DFT results

At the HSE06 level, alpha-magnesium sesquicarbide shows a calculated widest gap in the density of states around E$_{F}$ of 2.431 eV and a calculated energy gap between occupied and unoccupied states of 2.431 eV.
According to PBEsol, Sc4GaAlN2 (P-6m2) has a lowest optical phonon frequency at Γ (imaginary shown as negative) of 83.17 cm^-1.
According to LDA, the (110) surface of TaNbVW (F-43m) (11.2 Å film) has an electron work function of 4.90 eV.
At the DSH level, Mo substituting for W in Zn3WN4 (Pmn21) (1 in 4) shows a calculated widest gap in the density of states around E$_{F}$ of 4.042 eV and a calculated energy gap between occupied and unoccupied states of 4.042 eV. Experimentally, undoped Zn3WN4 (Pmn21) has a band gap of 4.0 eV (powder, diffuse reflectance).
According to r2SCAN, a Ba$_{2}$UCuO$_{6}$(100) slab (I4/m) (5.7-Å-thick slab) (remark: doubtful: the result may have an error that comes from the set-up or the analysis) has a maximum local spin moment of 0.531 Bohr magnetons.
At the PET-OMAD-S (machine-learned potential) level, NaLiTe (P4/nmm) (remark: without LO-TO splitting) shows a top zone-centre optical mode of 354 cm^-1.
According to PBEsol, Nb$_{4}$Pt$_{5}$ (I4/mmm) has an E$_{f}$ of -0.51 eV/atom.
At the r2SCAN+SOC level, an atomically thin sheet of ordered PtS$_{0.5}$Se$_{1.5}$ (P2$_{1}$/m) (number of layers: 1) shows an electron affinity of 4.39 eV.
According to PBEsol, a HfCoGe(100) slab (Pnma) (9.6-Å-thick slab) has a calculated VBM–CBM gap of 0.00 eV.
At the r2SCAN level, a Ca$_{3}$InN$_{3}$(0001) slab (P6$_{3}$/m) (5.0-Å-thick slab) shows a surface formation energy of 0.64 J m-2.
At the HSE12 level, Hf$_{3}$ZrO (Pm$\bar{3}$m) shows a Poisson's ratio (Voigt–Reuss–Hill average) of 0.240.
According to HSE06, Ca$_{2}$ScSbO$_{6}$ (Fm$\bar{3}$m) has a calculated VBM–CBM gap of 5.59 eV.
According to PBEsol, a chlorine-on-tellurium substitution (ClTe) in Hg$_{3}$Se$_{2}$Te (Cc) (1 out of 6) has a substitutional energy of -0.31 eV.
At the MS-PBEl level, a hafnium-on-tantalum substitution (HfTa) in Ta$_{2}$Si (ditantalum silicide) (I4/mcm) (1 out of 16) shows an electronic DOS in a window of about ±0.4 eV centered on the Fermi energy of 0.568 states/eV per atom.
At the PBEsol level, neutral platinum on the palladium site (PtPd) (site 1 of 3) in Pt$_{3}$Pd$_{5}$ (R$\bar{3}$m) (32-site supercell, μ_Pt at the Pt-rich limit) shows a formation enthalpy of -0.07 eV.
At the PET-OMat-S (machine-learned potential) level, neutral interstitial aluminum (Al$_{\mathrm{i}}$) in Ag$_{7}$Al (Fm$\bar{3}$m) (32-site supercell, μ_Al at the Al-rich limit) shows a formation enthalpy of 1.34 eV.